Calculated properties

triclinic LaAu5S4 (P-1, no. 2) by DFT-r2SCAN → high-frequency dielectric constant 8.88, lattice contribution to the static dielectric constant 9.66, optical refractive index 2.98, optical anisotropy Δn 0.224, below-gap reflectance 0.247, electronic polarizability αe 40.6 Å³ per formula unit
ScWN3 (P21/m) by DFT-r2SCAN → high-frequency dielectric constant 7.75, lattice contribution to the static dielectric constant 14.4, optical refractive index 2.78, optical anisotropy Δn 0.418, below-gap reflectance 0.222, electronic polarizability αe 11.2 Å³ per formula unit
orthorhombic GeVF4 (Pmn2_1, no. 31) by DFT-HSE06 → high-frequency dielectric constant 2.79, optical refractive index 1.67, optical anisotropy Δn 0.046, below-gap reflectance 0.063, electronic polarizability αe 7.39 Å³ per formula unit
orthorhombic La2NiO4 (Cmce, no. 64) by PBEsol+U → high-frequency dielectric constant 5.34, lattice contribution to the static dielectric constant 29.7, optical refractive index 2.31, optical anisotropy Δn 0.105, below-gap reflectance 0.157, electronic polarizability αe 13.3 Å³ per formula unit
orthorhombic SrMgH4 (Cmc2_1, no. 36) by DFT-r2SCAN → high-frequency dielectric constant 3.80, lattice contribution to the static dielectric constant 8.44, optical refractive index 1.95, optical anisotropy Δn 0.020, below-gap reflectance 0.104, electronic polarizability αe 8.57 Å³ per formula unit
triclinic ZnVSF5 (P-1, no. 2) by r2SCAN+U and PBEsol+U → high-frequency dielectric constant 3.25, lattice contribution to the static dielectric constant 3.03, optical refractive index 1.80, optical anisotropy Δn 0.553, below-gap reflectance 0.082, electronic polarizability αe 16.0 Å³ per formula unit
rhombohedral CaNi(SeO4)2 (R-3, no. 148) by DFT-HSE06 → high-frequency dielectric constant 3.22, optical refractive index 1.79, optical anisotropy Δn 0.049, below-gap reflectance 0.081, electronic polarizability αe 14.7 Å³ per formula unit
tetragonal CsTiF4 (P4/nmm, no. 129) by DFT-HSE06 → high-frequency dielectric constant 2.29, optical refractive index 1.51, optical anisotropy Δn 0.024, below-gap reflectance 0.042, electronic polarizability αe 7.43 Å³ per formula unit
tetragonal La2CoTi3O10 (I-4m2, no. 119) by r2SCAN+U and HSE06 → high-frequency dielectric constant 4.85, lattice contribution to the static dielectric constant 54.0, optical refractive index 2.20, optical anisotropy Δn 0.042, below-gap reflectance 0.141, electronic polarizability αe 26.6 Å³ per formula unit
Y2(SeO4)3 (R-3c) by DFT-HSE06 → high-frequency dielectric constant 2.36, optical refractive index 1.54, optical anisotropy Δn 0.013, below-gap reflectance 0.045, electronic polarizability αe 24.5 Å³ per formula unit
monoclinic C3H5LiO2 (P2_1/c, no. 14) by DFT-HSE06 → high-frequency dielectric constant 2.23, optical refractive index 1.49, optical anisotropy Δn 0.079, below-gap reflectance 0.039, electronic polarizability αe 6.76 Å³ per formula unit
B3 BeSe by DFT-r2SCAN → high-frequency dielectric constant 5.57, lattice contribution to the static dielectric constant 1.90, optical refractive index 2.36, optical anisotropy Δn 0.000, below-gap reflectance 0.164, electronic polarizability αe 4.96 Å³ per formula unit; vs measured: electronic permittivity 6.1
tetragonal double perovskite Sr2CdWO6 (I4/m, no. 87) by DFT-r2SCAN (remark: has imaginary modes) → high-frequency dielectric constant 4.32, optical refractive index 2.08, optical anisotropy Δn 0.014, below-gap reflectance 0.123, electronic polarizability αe 17.1 Å³ per formula unit, maximum polar LO phonon wavenumber 757 1/cm
scheelite-type YVO4 by DFT-HSE06 → high-frequency dielectric constant 4.28, optical refractive index 2.07, optical anisotropy Δn 0.083, below-gap reflectance 0.121, electronic polarizability αe 8.83 Å³ per formula unit; vs measured: YVO4 (I41/amd): refractive index 1.97 (at 800 nm), size of the birefringence 0.2225 (single crystal, at 633 nm, 298 K)
Bi4TeS5 (C2/m) by DFT-HSE06 → high-frequency dielectric constant 16.1, optical refractive index 4.02, optical anisotropy Δn 0.998, below-gap reflectance 0.362, electronic polarizability αe 59.0 Å³ per formula unit
monoclinic Sn5O6 (P2_1/c, no. 14) by DFT-HSE06 → high-frequency dielectric constant 5.76, optical refractive index 2.40, optical anisotropy Δn 0.140, below-gap reflectance 0.169, electronic polarizability αe 27.7 Å³ per formula unit
monoclinic PbTi(PO4)2 (C2/c, no. 15) by DFT-HSE06 → high-frequency dielectric constant 3.52, optical refractive index 1.88, optical anisotropy Δn 0.059, below-gap reflectance 0.093, electronic polarizability αe 17.5 Å³ per formula unit
orthorhombic AgB3O5 (Pna2_1, no. 33) by DFT-HSE06 → high-frequency dielectric constant 3.12, optical refractive index 1.77, optical anisotropy Δn 0.068, below-gap reflectance 0.077, electronic polarizability αe 8.24 Å³ per formula unit
orthorhombic Eu(SeO3)Cl (Pnma, no. 62) by DFT-HSE06 → high-frequency dielectric constant 3.15, optical refractive index 1.78, optical anisotropy Δn 0.117, below-gap reflectance 0.078, electronic polarizability αe 11.6 Å³ per formula unit
monoclinic Cs2CO3 (P2_1/c, no. 14) by DFT-r2SCAN → high-frequency dielectric constant 2.53, lattice contribution to the static dielectric constant 6.13, optical refractive index 1.59, optical anisotropy Δn 0.071, below-gap reflectance 0.052, electronic polarizability αe 10.3 Å³ per formula unit
monoclinic Bi2Cu(SeO3)4 (P2_1/c, no. 14) by DFT-HSE06 → high-frequency dielectric constant 3.77, optical refractive index 1.94, optical anisotropy Δn 0.139, below-gap reflectance 0.102, electronic polarizability αe 33.9 Å³ per formula unit
monoclinic Sr3MoO6 (P2_1/c, no. 14) by DFT-r2SCAN → high-frequency dielectric constant 4.20, lattice contribution to the static dielectric constant 19.9, optical refractive index 2.05, optical anisotropy Δn 0.033, below-gap reflectance 0.119, electronic polarizability αe 18.1 Å³ per formula unit
CaCoGe2O6 (C2/c) by r2SCAN+U and HSE06 → high-frequency dielectric constant 3.37, lattice contribution to the static dielectric constant 5.83, optical refractive index 1.84, optical anisotropy Δn 0.040, below-gap reflectance 0.087, electronic polarizability αe 12.6 Å³ per formula unit
hexagonal BaPtO3 (P6_3mc, no. 186) by DFT-HSE06 → high-frequency dielectric constant 4.43, optical refractive index 2.10, optical anisotropy Δn 0.542, below-gap reflectance 0.127, electronic polarizability αe 9.97 Å³ per formula unit
wurtzite CdTe (P63mc) by r2SCAN and r2SCAN+rVV10 → high-frequency dielectric constant 7.27, lattice contribution to the static dielectric constant 2.83, optical refractive index 2.70, optical anisotropy Δn 0.020, below-gap reflectance 0.211, electronic polarizability αe 11.2 Å³ per formula unit; vs measured: CdTe (phase not stated): electronic permittivity 7.21 (refractive index extrapolated to long wavelength, prism minimum deviation); CdTe (zincblende, F-43m): refractive index 2.6 (infrared)
tetragonal NiAsO4 (I4_1md, no. 109) by r2SCAN+U and HSE06 → high-frequency dielectric constant 8.28, lattice contribution to the static dielectric constant 12.8, optical refractive index 2.88, optical anisotropy Δn 0.641, below-gap reflectance 0.234, electronic polarizability αe 9.48 Å³ per formula unit
InWO4 (Cmmm) by DFT-HSE06 → high-frequency dielectric constant 4.77, optical refractive index 2.18, optical anisotropy Δn 0.285, below-gap reflectance 0.138, electronic polarizability αe 9.66 Å³ per formula unit
orthorhombic TaO(AsO4) (Pnma, no. 62) by DFT-HSE06 → high-frequency dielectric constant 3.28, optical refractive index 1.81, optical anisotropy Δn 0.077, below-gap reflectance 0.083, electronic polarizability αe 11.4 Å³ per formula unit
CaCoOS (P63mc) by r2SCAN and HSE06 → high-frequency dielectric constant 4.72, lattice contribution to the static dielectric constant 4.86, optical refractive index 2.17, optical anisotropy Δn 0.173, below-gap reflectance 0.137, electronic polarizability αe 8.79 Å³ per formula unit
orthorhombic Mg2InVN4 (Pmn2_1, no. 31) by DFT-r2SCAN → high-frequency dielectric constant 5.81, lattice contribution to the static dielectric constant 6.02, optical refractive index 2.41, optical anisotropy Δn 0.272, below-gap reflectance 0.171, electronic polarizability αe 15.1 Å³ per formula unit
monoclinic Co(BF4)F (C2/c, no. 15) by r2SCAN+U and HSE06 → high-frequency dielectric constant 1.91, lattice contribution to the static dielectric constant 2.02, optical refractive index 1.38, optical anisotropy Δn 0.042, below-gap reflectance 0.026, electronic polarizability αe 4.96 Å³ per formula unit
orthorhombic La3ZnO6 (Cmc2_1, no. 36) by DFT-HSE06 → high-frequency dielectric constant 6.35, optical refractive index 2.52, optical anisotropy Δn 0.738, below-gap reflectance 0.187, electronic polarizability αe 24.4 Å³ per formula unit